Computed values

When triclinic C<sub>18</sub>H<sub>4</sub>F<sub>4</sub>N<sub>4</sub>S<sub>4</sub> (P-1) (pressure: 4.5 GPa) is calculated with HLE17, the calculated bandgap is 1.20 eV. We ran HSEsol on CsNa2Sb (R-3m) and found that its calculated bandgap is 0.88 eV. When tetragonal Sr<sub>4</sub>In<sub>2</sub>C (I4<sub>1</sub>/amd) is calculated with SOGGA, the calculated bandgap is 0.00 eV. When PtAg (Pmmn) is calculated with HSE06, the calculated bandgap is 0.00 eV. When tetragonal In<sub>5</sub>P<sub>2</sub>As<sub>3</sub> (I-4m2) (+0.8% (110) biaxial strain) is calculated with revPBE0 (remark: doubtful: the k-mesh, or the interpolation on it, may be too coarse), the calculated bandgap is 1.23 eV. Measurements on In5P2As3 (alloy, F-43m) find a band gap of 0.79 eV (film, 77 K, photoluminescence). When triclinic C<sub>10</sub>H<sub>12</sub>N<sub>2</sub>O<sub>4</sub> (P-1) is calculated with DSH, the calculated bandgap is 7.15 eV. We ran PBEsol+DMFT on cubic MnNi<sub>7</sub> (Fm-3m) (pressure: 4 GPa) and found that its calculated bandgap is 0.00 eV. We ran optB88-vdW on WTa2Si2C5 (R3m) and found that its calculated bandgap is 0.00 eV. We ran HSE06 on NaSrSb (P63/mmc) (+0.5% uniaxial strain along [1-100]) and found that its calculated bandgap is 0.26 eV. When monoclinic Pb<sub>2</sub>SnZnS<sub>4</sub> (Pm) (pressure: 2 GPa) is calculated with LDA, the calculated bandgap is 0.93 eV. When hexagonal HgSnSeTe (P6<sub>3</sub>mc) (pressure: 1.5 GPa) is calculated with N12-SX, the calculated bandgap is 0.50 eV. We ran HSE06 on monoclinic LuBiO<sub>4</sub> (P2<sub>1</sub>/c) (-1% [001] uniaxial strain) and found that its calculated bandgap is 2.39 eV. We ran r2SCAN on HfTi3O8 (Cm) (+2% biaxial strain in the (001) plane) and found that its calculated bandgap is 2.71 eV. When tetragonal Rb<sub>2</sub>InH<sub>5</sub> (P4/mmm) is calculated with HSE06, the calculated bandgap is 2.32 eV. We ran TPSS on rhombohedral Mg<sub>2</sub>Sc<sub>2</sub>Pt<sub>3</sub> (R-3m) (+3% (0001) biaxial strain) and found that its calculated bandgap is 0.00 eV. When tetragonal Ca<sub>2</sub>NiO<sub>3</sub>Br (P4/nmm) is calculated with HSE06+D3(BJ) (remark: doubtful), the calculated bandgap is 0.20 eV.